At the G0W0 with spin-orbit coupling level, Ba2TeF2 [I4/mmm] shows a calculated band gap Eg of 3.92 eV. At the r²SCAN level, CrRu3Si3Te [R3] (NM calculation) shows a K0 of 169 GPa. At the r²SCAN level, BaSrSn4As4 [P-6m2] (NM calculation) shows a K0 of 43 GPa. According to HSE06, magnesium sulfate (MgSO4) [Cmcm] has a calculated band gap Eg of 7.79 eV. According to r2SCAN+U, Li2CoCrO4 [R-3m] has a calculated minimum direct energy gap of 2.13 eV. At the r²SCAN level, zinc hexafluorostannate (ZnSnF6) [R-3] shows a ΔHf of -2.69 eV atom⁻¹. According to HSE06, CsNaS [P213] has a calculated minimum direct energy gap of 3.21 eV. At the DD-r2SCANH with spin-orbit coupling level, TlCu3S2 [P-3m1] shows a DD-r2SCANH minimum direct gap minus fundamental gap of 0.04 eV. At the r²SCAN level, Li2Pt3S4 [Immm] shows a magnetic moment per atom of 0.00 Bohr magnetons per atom. According to HSE06, Zr2IBr3 [P-6m2] has a calculated band gap Eg of 0.77 eV. At the PBE level, Mo9P [P4/m] shows a magnetic moment per atom of 0.00 Bohr magnetons per atom. At the HSE06 level, BaTiSe3 [P63mc] shows a calculated band gap Eg of 0.08 eV. In the lab, BaTiSe3 (P31c) shows a band gap of 0.2 eV (lowest absorption edge in polarised infrared transmission). According to r²SCAN, EuIr3P [I4mm] has a K0 of 205 GPa. According to r2SCAN+U, Sc2Cr2O7 [C2/m] has a magnetic moment per atom of 0.00 Bohr magnetons per atom. At the r2SCAN+U+rVV10 level, brownmillerite-type Sr2Co2O5 [Ima2] (remark: the magnetic order is undecided) shows a largest site-resolved magnetic moment of 2.70 μ_B, a μ_0M_s of 0.16 T, an abs(P(EF)) of 79 % and an energy change from FM to the most stable non-FM ordering of -27 meV per magnetic atom. Experimentally, it has an ordered moment of 3.12 μB (for Co, give or take 0.13, the larger of two, on the octahedral site, at 10 K, by neutron diffraction, on a powder). According to r²SCAN, Ta2Os4BeSi [P4/mmm] has a K0 of 301 GPa. According to r2SCAN+U, MgMn2SeF4 [P-4m2] has a transport spin polarization for the optimal current direction of 0.0 %, a max. AM spin splitting of 0.00 eV, an average AM spin splitting of 0.000 eV and an energy gain of the most stable altermagnetic configuration over the lowest non-altermagnetic one of -14.0 meV per magnetic atom. According to PBE, Ca5La2C [P63/mmc] has a magnetic moment per atom of 0.00 Bohr magnetons per atom. According to r²SCAN, SrMn2P2 [I4/mmm] has a ΔHf of -1.00 eV atom⁻¹. According to r2SCAN+rVV10, Li2Ba6Cd2S9 [P3m1] has an average volume per atom of 28.2 Å³ per atom. According to r²SCAN, LaZn4 [Cmcm] has an average volume per atom of 19.4 Å³ per atom. Experimentally, it has a volume of 20.01 Å³/atom (296 K, diffraction). According to r2SCAN+rVV10, gadolinium borate (GdBO3) [P21] has a ΔHf of -3.31 eV atom⁻¹. At the HSE06 level, KCu3Te2 [P63/mmc] shows a calculated minimum direct energy gap of 1.85 eV. According to r²SCAN, LuPdIn [P-62m] has a ΔHf of -0.86 eV atom⁻¹.